Computed values

Formula & Symmetry & System & Functional & Remark & Result & observed \\
\hline
ordered Pd$_2$Ge$_{0.5}$Si$_{0.5}$ & P4/mmm & - & r2SCAN+SOC & - & mean density of states in a window of roughly ±0.2 eV centred on E$_F$ 0.316 states/eV per atom & - \\
Nb4Mo & I4/m & -1% biaxial strain in the (001) plane & HSE06 hybrid DFT & - & mean density of states in a window of roughly ±0.2 eV centred on E$_F$ 0.985 states/eV per atom & - \\
Cu$_2$SnTe$_3$ & Imm2 & pressure: 4.5 GPa & DFT (PBEsol) & - & mean density of states in a window of roughly ±0.2 eV centred on E$_F$ 0.116 states/eV per atom & - \\
CaZn2AlSi & Imm2 & - & HSE06 hybrid DFT & - & mean density of states in a window of roughly ±0.2 eV centred on E$_F$ 0.169 states/eV per atom; Voigt–Reuss–Hill shear modulus 51.92 GPa; E$_{VRH}$ 124.2 GPa; polycrystalline Poisson's ratio ν (Hill average) 0.197; polycrystalline longitudinal sound velocity 5.847 km s⁻¹; speed of sound (shear waves, polycrystal) 3.593 km s⁻¹ & - \\
CaZnSi2 & R-3m & - & r2SCAN-L & doubtful & mean density of states in a window of roughly ±0.2 eV centred on E$_F$ 0.396 states/eV per atom & - \\
Co$_2$ZnSi$_2$ & P4/mbm & - & LAK & - & mean density of states in a window of roughly ±0.2 eV centred on E$_F$ 0.310 states/eV per atom & - \\
MnGa & Cmcm & [100], [010] shear strain component = +3.6% & DFT (PBEsol) & - & mean density of states in a window of roughly ±0.2 eV centred on E$_F$ 0.551 states/eV per atom; average band velocity magnitude at E$_F$ 3.640 10⁵ m/s; spin polarization near the Fermi level -8.77 %; highest spin magnetic moment among all atomic sites 2.520 Bohr magnetons; energy relative to the unstrained structure 0.024 meV/atom; σ$_{shear}$ -0.032 GPa & - \\
VPt$_5$ & Cmmm & - & PBEsol+SOC & - & mean density of states in a window of roughly ±0.2 eV centred on E$_F$ 1.128 states/eV per atom; highest spin magnetic moment among all atomic sites 0.679 Bohr magnetons; magnitude of the largest atomic orbital magnetic moment 0.039 Bohr magnetons & - \\
Ta$_2$AlC MAX phase & P6$_3$/mmc & - & SCAN+rVV10 & - & mean density of states in a window of roughly ±0.2 eV centred on E$_F$ 0.316 states/eV per atom & - \\
AgCuSn & I4mm & - & r2SCAN meta-GGA & - & mean density of states in a window of roughly ±0.2 eV centred on E$_F$ 0.284 states/eV per atom; Voigt–Reuss–Hill shear modulus 11.74 GPa; E$_{VRH}$ 33.75 GPa; stiffness matrix element C11 85.71 GPa; stiffness matrix element C12 84.39 GPa; stiffness matrix element C13 84.86 GPa & - \\
Ti$_3$Fe$_2$Ga & P4/mmm & - & vdW-DF-cx & - & mean density of states in a window of roughly ±0.2 eV centred on E$_F$ 0.667 states/eV per atom & - \\
Cs2TaBiO6 & Fm-3m & - & LAK & - & mean density of states in a window of roughly ±0.2 eV centred on E$_F$ 0.312 states/eV per atom & - \\
IrRh$_3$ & Pm$\bar{3}$m & - & vdW-DF3-opt1 & - & mean density of states in a window of roughly ±0.2 eV centred on E$_F$ 1.268 states/eV per atom; average band velocity magnitude at E$_F$ 4.952 10⁵ m/s & - \\
CePt$_5$ & P6/mmm & - & PBEsol+SOC & - & mean density of states in a window of roughly ±0.2 eV centred on E$_F$ 1.654 states/eV per atom; highest spin magnetic moment among all atomic sites 0.230 Bohr magnetons; magnitude of the largest atomic orbital magnetic moment 0.166 Bohr magnetons & - \\
MgTiCuZn & F$\bar{4}$3m & (110)-plane biaxial strain: +3%, cell clamped out of plane & DFT (PBEsol) & - & mean density of states in a window of roughly ±0.2 eV centred on E$_F$ 0.558 states/eV per atom; average band velocity magnitude at E$_F$ 3.995 10⁵ m/s; energy relative to the unstrained structure 19.49 meV/atom; average in-plane stress (σ$_{xx}$ + σ$_{yy}$)/2 (tensile > 0) 6.465 GPa & - \\
PbSi$_3$Ge$_4$ & R3m & (0001)-plane biaxial strain: -2.25%, cell clamped out of plane & rev-vdW-DF2 & - & mean density of states in a window of roughly ±0.2 eV centred on E$_F$ 0.167 states/eV per atom; energy relative to the unstrained structure 11.93 meV/atom; average in-plane stress (σ$_{xx}$ + σ$_{yy}$)/2 (tensile > 0) -3.452 GPa & - \\
L12-ordered Fe$_3$Pt & - & (110)-plane biaxial strain: +2.4%, cell clamped out of plane & r2SCAN+rVV10 & - & mean density of states in a window of roughly ±0.2 eV centred on E$_F$ 0.863 states/eV per atom; average band velocity magnitude at E$_F$ 3.026 10⁵ m/s; spin polarization near the Fermi level -78.27 %; highest spin magnetic moment among all atomic sites 3.160 Bohr magnetons; energy relative to the unstrained structure 14.45 meV/atom; average in-plane stress (σ$_{xx}$ + σ$_{yy}$)/2 (tensile > 0) 7.140 GPa & unstrained Fe3Pt (Pm-3m): ordered moment 2.7 μB (for Fe) \\
LaYPd$_2$Ga$_2$ & P$\bar{3}$m1 & - & PBEsol+SOC & - & mean density of states in a window of roughly ±0.2 eV centred on E$_F$ 0.804 states/eV per atom & - \\
RhAuSn$_2$ & P$\bar{3}$m1 & using the NiAuSn$_2$ cell parameters & DFT-LDA & - & mean density of states in a window of roughly ±0.2 eV centred on E$_F$ 0.374 states/eV per atom; average band velocity magnitude at E$_F$ 9.369 10⁵ m/s & - \\
ordered Ba$_{0.5}$Ca$_{0.5}$ZnSi & P$\bar{3}$m1 & - & HSE06 hybrid DFT & - & mean density of states in a window of roughly ±0.2 eV centred on E$_F$ 0.122 states/eV per atom; Voigt–Reuss–Hill shear modulus 41.50 GPa; E$_{VRH}$ 97.97 GPa; stiffness matrix element C11 132.9 GPa; stiffness matrix element C12 20.69 GPa; stiffness matrix element C13 27.42 GPa & - \\
Ta$_3$Rh$_5$ & Cmmm & - & r2SCAN meta-GGA & - & mean density of states in a window of roughly ±0.2 eV centred on E$_F$ 0.713 states/eV per atom & - \\
HfTi$_3$CN$_2$ & Imm2 & - & mTASK & - & mean density of states in a window of roughly ±0.2 eV centred on E$_F$ 0.556 states/eV per atom & - \\
Ta$_2$PtPd & Amm2 & - & vdW-DF2 & - & mean density of states in a window of roughly ±0.2 eV centred on E$_F$ 1.155 states/eV per atom; average band velocity magnitude at E$_F$ 3.208 10⁵ m/s & - \\
TiSnTe4 & P3m1 & on the lattice of ZrSnTe4 & r2SCAN+D3(BJ) & - & mean density of states in a window of roughly ±0.2 eV centred on E$_F$ 0.422 states/eV per atom & - \\
Co$_2$HfSi$_2$ & I4/mmm & -0.75% (100) biaxial strain & TM & - & mean density of states in a window of roughly ±0.2 eV centred on E$_F$ 0.454 states/eV per atom; energy relative to the unstrained structure 1.826 meV/atom; average in-plane stress (σ$_{xx}$ + σ$_{yy}$)/2 (tensile > 0) -2.897 GPa & - \\
SrTiSb & I4/mmm & -0.5% (110) biaxial strain & DFT-LDA & - & mean density of states in a window of roughly ±0.2 eV centred on E$_F$ 1.205 states/eV per atom & - \\
Zr$_4$MgSiC$_2$ & P$\bar{6}$m2 & - & SCAN+rVV10 & - & mean density of states in a window of roughly ±0.2 eV centred on E$_F$ 0.522 states/eV per atom & - \\
Ca$_4$Pt$_2$FeNiN$_2$ & I4/mmm & -1.6% (001) biaxial strain & r2SCAN+rVV10 & - & mean density of states in a window of roughly ±0.2 eV centred on E$_F$ 0.355 states/eV per atom; spin polarization near the Fermi level 34.18 %; highest spin magnetic moment among all atomic sites 2.478 Bohr magnetons & - \\
VMoSSe3 & P3m1 & - & rVV10 & - & mean density of states in a window of roughly ±0.2 eV centred on E$_F$ 0.179 states/eV per atom; spin polarization near the Fermi level -55.80 %; highest spin magnetic moment among all atomic sites 0.911 Bohr magnetons & - \\
YSc3C2Te2 & P3m1 & - & r2SCAN meta-GGA & - & mean density of states in a window of roughly ±0.2 eV centred on E$_F$ 0.197 states/eV per atom & - \\
VTe$_2$ & R3m & - & PBEsol+SOC & - & mean density of states in a window of roughly ±0.2 eV centred on E$_F$ 0.460 states/eV per atom; highest spin magnetic moment among all atomic sites 0.904 Bohr magnetons; magnitude of the largest atomic orbital magnetic moment 0.003 Bohr magnetons & - \\
SnSiGe2 & R3m & at 1 GPa & TM & - & mean density of states in a window of roughly ±0.2 eV centred on E$_F$ 0.066 states/eV per atom & - \\